Simulation summary

| Crystal | Symmetry | System | Method | Result | expt. |
|---|---|---|---|---|---|
| AsCl₃ | R-3, no. 148 | - | HSE06+D3 | unit cell dimension a 6.931 Å; c 19.86 Å; theoretical density 2.186 g/cm³; mean NN distance 2.186 Å; distance from chlorine to the closest atom in its first coordination shell 2.186 Å; distance from Cl to its farthest first-shell neighbor 2.186 Å | - |
| In3GaAl4SbAs7 | Pm | +3.6% biaxial strain in the (100) plane | DFT-HSE06 | unit cell dimension a 7.071 Å; b lattice parameter 4.310 Å; c 14.34 Å; theoretical density 4.539 g/cm³; mean NN distance 2.541 Å; distance from arsenic to the closest atom in its first coordination shell 2.461 Å | - |
| CO2 | Pbcn | at 4.5 GPa | HSE06+D3 | unit cell dimension a 4.447 Å; b lattice parameter 5.841 Å; c 5.432 Å; theoretical density 2.072 g/cm³; mean NN distance 1.160 Å; distance from carbon to the closest atom in its first coordination shell 1.160 Å | CO2 (solid, Pa-3) at ambient pressure: density = 1.53 g/cm³ |
| AuTmGe | P6₃mc, no. 186 | - | DFT-PBEsol | unit cell dimension a 4.414 Å; c 7.180 Å; theoretical density 12.02 g/cm³; mean NN distance 2.722 Å | a = 4.388, c = 7.159 Å (single crystal, 295 K, single-crystal X-ray diffraction) |
| Cu₃Sr₂O₅ | Cmmm, no. 65 | +1% biaxial strain in the (010) plane | DFT-r2SCAN | unit cell dimension a 3.955 Å; b lattice parameter 19.19 Å; c 3.508 Å; theoretical density 5.561 g/cm³; mean NN distance 2.044 Å; distance from strontium to the closest atom in its first coordination shell 2.618 Å | Cu3Sr2O5 (Cmmm): a = 3.929 Å (290 K, powder X-ray diffraction, on the paper's own axes) |
| ordered LiHf₀.₅Zr₁.₅N₃ | Cm, no. 8 | at 6 GPa | DFT-HSE06 | unit cell dimension a 16.08 Å; b lattice parameter 3.205 Å; c 5.554 Å; theoretical density 6.800 g/cm³; mean NN distance 2.158 Å; distance from nitrogen to the closest atom in its first coordination shell 2.085 Å | - |
| MoTa₂Si₂C₅ | P3m1, no. 156 | P3m1 order with 43% unlike pairs | DFT-r2SCAN | unit cell dimension a 3.215 Å; c 13.82 Å; theoretical density 7.706 g/cm³; mean NN distance 1.961 Å | - |
| Fe₃LaSr₂O₉ | P-3m1, no. 164 | +1% biaxial strain in the (0001) plane | DFT-r2SCAN | unit cell dimension a 5.504 Å; c 6.633 Å; theoretical density 5.972 g/cm³; mean NN distance 2.090 Å; distance from iron to the closest atom in its first coordination shell 1.930 Å; distance from Fe to its farthest first-shell neighbor 1.941 Å | - |
| AuCaAs | P-6m2, no. 187 | +1.2% uniaxial strain along [1-100] | DFT-r2SCAN | unit cell dimension a 4.393 Å; c 4.144 Å; theoretical density 7.550 g/cm³; mean NN distance 2.764 Å; distance from gold to the closest atom in its first coordination shell 2.522 Å; distance from Au to its farthest first-shell neighbor 2.526 Å | - |
| GaBN2 | Aem2 | at 1 GPa | r2SCAN+rVV10 | unit cell dimension a 5.813 Å; b lattice parameter 5.987 Å; c 4.784 Å; theoretical density 4.331 g/cm³; mean NN distance 1.551 Å; distance from boron to the closest atom in its first coordination shell 1.454 Å | - |
| Cu2CoGaSe4 | Fmm2 | spins parallel | DFT-PBEsol | unit cell dimension a 7.732 Å; b lattice parameter 7.732 Å; c 10.95 Å; theoretical density 5.798 g/cm³; mean NN distance 2.340 Å | - |
| Pd₃Si₄ | R-3m, no. 166 | - | DFT-r2SCAN | unit cell dimension a 3.799 Å; c 26.47 Å; theoretical density 6.498 g/cm³; mean NN distance 2.482 Å; distance from silicon to the closest atom in its first coordination shell 2.444 Å; distance from Si to its farthest first-shell neighbor 2.591 Å | - |
| ordered Sc₄FeIn₀.₅Ga₂.₅ | I4/mmm, no. 139 | - | DFT-r2SCAN | unit cell dimension a 4.593 Å; c 27.50 Å; theoretical density 5.352 g/cm³; mean NN distance 2.836 Å | - |
| Ca2SnO4 | Pbam | - | DFT-HSE06 | unit cell dimension a 5.746 Å; b lattice parameter 9.757 Å; c 3.266 Å; theoretical density 4.767 g/cm³; mean NN distance 2.153 Å; distance from tin to the closest atom in its first coordination shell 2.025 Å | a = 5.754, b = 9.702, c = 3.266 Å (diffraction, on the paper's own axes) |
| InGa3S4 | R3m | at 2 GPa | r2SCAN+D3(BJ) | unit cell dimension a 3.614 Å; c 45.72 Å; theoretical density 4.357 g/cm³; mean NN distance 2.364 Å; distance from gallium to the closest atom in its first coordination shell 2.329 Å; distance from Ga to its farthest first-shell neighbor 2.592 Å | - |
| In₅N₂Sb₃ | Imm2, no. 44 | -0.8% uniaxial strain along [010] | DFT-r2SCAN | unit cell dimension a 3.486 Å; b lattice parameter 24.34 Å; c 5.561 Å; theoretical density 6.809 g/cm³; mean NN distance 2.477 Å; distance from nitrogen to the closest atom in its first coordination shell 2.131 Å | - |
| Se₂S | P2₁, no. 4 | -2.4% biaxial strain in the (001) plane | HSE06+D3 | unit cell dimension a 4.273 Å; b lattice parameter 8.480 Å; c 4.709 Å; theoretical density 3.698 g/cm³; mean NN distance 2.201 Å; distance from selenium to the closest atom in its first coordination shell 2.200 Å | - |
| FeMn₃Ti₄ | I4/mmm, no. 139 | +0.8% uniaxial strain along [001] | DFT-r2SCAN | unit cell dimension a 4.176 Å; c 23.83 Å; theoretical density 6.589 g/cm³; mean NN distance 2.560 Å; distance from titanium to the closest atom in its first coordination shell 2.558 Å; distance from Ti to its farthest first-shell neighbor 2.576 Å | - |
| Hf2ZrVN4 | Pmmm | - | DFT-r2SCAN | unit cell dimension a 3.194 Å; b lattice parameter 4.486 Å; c 6.293 Å; theoretical density 10.22 g/cm³; mean NN distance 2.219 Å; distance from vanadium to the closest atom in its first coordination shell 2.210 Å | - |
| GaCr₂C MAX phase | P6₃/mmc, no. 194 | -1% biaxial strain in the (0001) plane | DFT-r2SCAN | unit cell dimension a 2.826 Å; c 12.50 Å; theoretical density 7.137 g/cm³; mean NN distance 2.120 Å; distance from carbon to the closest atom in its first coordination shell 1.953 Å; distance from C to its farthest first-shell neighbor 1.953 Å | unstrained GaCr2C (P63/mmc): a = 2.88, c = 12.61 Å, density = 6.81 g/cm³ (theoretical density from lattice parameters) |
| Al₆Ag₂NiMo | Amm2, no. 38 | - | DFT-r2SCAN | unit cell dimension a 4.481 Å; b lattice parameter 4.450 Å; c 14.95 Å; theoretical density 5.930 g/cm³; mean NN distance 2.590 Å; distance from aluminum to the closest atom in its first coordination shell 2.448 Å | - |
| C2H5O3Re | P21/c | at 3 GPa | HSE06+D3 | unit cell dimension a 6.115 Å; b lattice parameter 4.786 Å; c 14.95 Å; theoretical density 4.173 g/cm³; mean NN distance 1.312 Å; distance from oxygen to the closest atom in its first coordination shell 1.703 Å | C2H5O3Re (P21/c): a = 6.421 Å (single crystal, 150 K, single-crystal X-ray diffraction, on the paper's own axes) |
| ScInAl2N4 | P3m1 | -3% uniaxial strain along [0001] | DFT-PBEsol | unit cell dimension a 3.339 Å; c 10.33 Å; theoretical density 4.490 g/cm³; mean NN distance 1.940 Å; distance from indium to the closest atom in its first coordination shell 2.075 Å; distance from In to its farthest first-shell neighbor 2.184 Å | - |
| ordered Ga₀.₇₅Al₀.₂₅As₀.₇₅Sb₀.₂₅ | R3m, no. 160 | -2.4% biaxial strain in the (0001) plane | DFT-HSE06 | unit cell dimension a 3.997 Å; c 40.71 Å; theoretical density 5.155 g/cm³; mean NN distance 2.460 Å; distance from aluminum to the closest atom in its first coordination shell 2.449 Å; distance from Al to its farthest first-shell neighbor 2.659 Å | - |